Computed values

DFT (PBEsol) predicts that Cs₂Pb₂Br₅I in Cmmm (ε_biax = -0.8% in the (010) plane) has an average volume per atom of 41.4 Å³/atom. When Si0.5Ge0.5 (diamond-type random alloy, Fd-3m) is measured, the highest zone-centre phonon is 490 cm⁻¹ (film, 300 K, Raman scattering). PET-OMAD-S (machine-learned potential) predicts that SiGe in P3m1 (remark: without LO-TO splitting) has a top zone-centre optical mode of 460 cm⁻¹. DFT (PBEsol) predicts that MnIrNiIn in F-43m has a D_calc of 12.16 g/cm³, a mean nearest-neighbour distance of 2.652 angstrom, a lattice constant a of 6.125 angstrom and a mean bond length between the Ir site and its 8 nearest neighbours of 2.652 angstrom. PBE0 gives tetragonal PbTiO3 in P4mm (+1% biaxial strain in the (001) plane) a calculated lowest direct bandgap of 4.038 eV. In experiments on RbAgF3 (tetragonal distorted perovskite, I4/mcm), the highest zone-centre phonon is 477 cm⁻¹ (powder, 300 K, Raman). DFT (r2SCAN) predicts that RbAgF3 in Pm-3m (remark: without LO-TO splitting) has a top zone-centre optical mode of 441 cm⁻¹. DFT (PBE) predicts that Sc₂Ni₂N₃Cl₃ in P-6m2 has a magnetic moment of 0.24 μB per atom. DFT (PBE) predicts that MnPtGe in P6₃/mmc has an average volume per atom of 15.2 Å³/atom. PBE+D3(BJ) predicts that SrSnPb2 in P4/mmm (at 1 GPa) (remark: doubtful) has a density of states within about 0.2 eV of the Fermi energy of 0.348 states/eV per atom and a mean Fermi velocity ⟨vF⟩ of 5.020 10⁵ m/s. SevenNet-l3i5 (machine-learned potential) gives NaCl-type HfC (uniaxially strained by +1.5% along [001], zero transverse strain) (remark: without LO-TO splitting) a top zone-centre optical mode of 312 cm⁻¹. Experimentally, ZrS (P4/nmm) has a volume of 19.88 Å³/atom (diffraction). DFT (PBE) predicts that ZrS in P4/nmm has an average volume per atom of 18.0 Å³/atom. DFT (PBEsol) predicts that AgScTe₂ in P4/mmm (under 1 GPa pressure) has a density of states within about 0.2 eV of the Fermi energy of 0.423 states/eV per atom. CHGNet 0.3.0 (machine-learned potential) gives Mn₃SeO₆ in R-3 an average volume per atom of 11.8 Å³/atom. In the lab, CoPb2TeO6 (Fm-3m) shows a = 8.005 Å (diffraction) and a density of 8.994 g/cm³ (cubic, single crystal, X-ray density from cell). DFT (PBE) predicts that cubic CoPb₂TeO₆ (remark: not the ground state) has a lattice constant a of 8.078 angstrom, a D_calc of 8.782 g/cm³, a mean nearest-neighbour distance of 2.150 angstrom, a shortest Pb nearest-neighbour distance of 2.857 angstrom and a longest Pb–neighbour distance in the first coordination sphere of 2.857 angstrom. DFT (PBEsol) gives MgHg₅S₃Se₃ in Pm a mean bond length between the Hg site and its 4 nearest neighbours of 2.601 angstrom. When CuInS2 (I-42d) is measured, the volume is 21.22 Å³/atom (diffraction). WC predicts that chalcopyrite CuInS2 in I-42d has an average volume per atom of 21.2 Å³/atom. DFT (r2SCAN) predicts that GaAlNAs in Pmm2 has a heat of formation of -0.47 eV per atom.